DFT results

Crystal & Space group & System & Theory & Volume [Å³/atom] & measured \\
\hline
Sc2In2AlN5 & R3m & at 4 GPa & r²SCAN & 11 & - \\
cubic Au₄Si & Im3̄m & - & LDA & 19 & - \\
hexagonal InMg₂N & P6₃/mmc & - & PBEsol & 17 & - \\
monoclinic ZnSr₂O₂Br₂ & C2/m & -0.5% biaxial strain in the (100) plane & MACE-MPA-0 (machine-learned potential) & 22 & - \\
orthorhombic Bi₂Li₄RbCs & Pmm2 & - & LDA & 30 & - \\
triclinic Ru₃As₂P₁₀ & P1 & - & r2SCAN+D3(BJ)-ATM & 16 & - \\
Hg3ZnSeTe3 & R3m & - & PET-OMAD-S (machine-learned potential) & 31 & - \\
monoclinic tellurium dioxide (TeO₂) & C2 & +3% biaxial strain in the (100) plane & r2SCAN+SOC & 16 & unstrained TeO2 (P41212): volume 14.70 Å³/atom (diffraction) \\
tetragonal Cr₂LaSi₂C & P4/mmm & - & r²SCAN & 14 & - \\
monoclinic La₂AsTe & C2/m & - & N12 & 31 & - \\
tetragonal copper(I) tetrabromoaluminate (CuAlBr₄) & I4̄ & - & r²SCAN & 30 & CuAlBr4 (P-42c): volume 29.04 Å³/atom (293 K, diffraction) \\
tetragonal AlB₂N₃ & P4̄m2 & - & r2SCAN+D3(BJ) & 7 & - \\
Mo2Co & I4/mcm & - & EAM (force field) & 14 & - \\
tetragonal Ir₃MoTi₄ & P4/mmm & - & BEEF-vdW & 15 & - \\
rhombohedral SnCoLa₂ & R3m & - & r²SCAN & 26 & - \\
monoclinic In₃AuBa₂ & Cm & - & LDA & 29 & - \\